CeRh2Si2 (I4/mmm): calculated and measured properties

Band gap: calculated: r2SCAN 0.00 eV; PBE 0.00 eV | lab: 0 eV (a metal, no gap)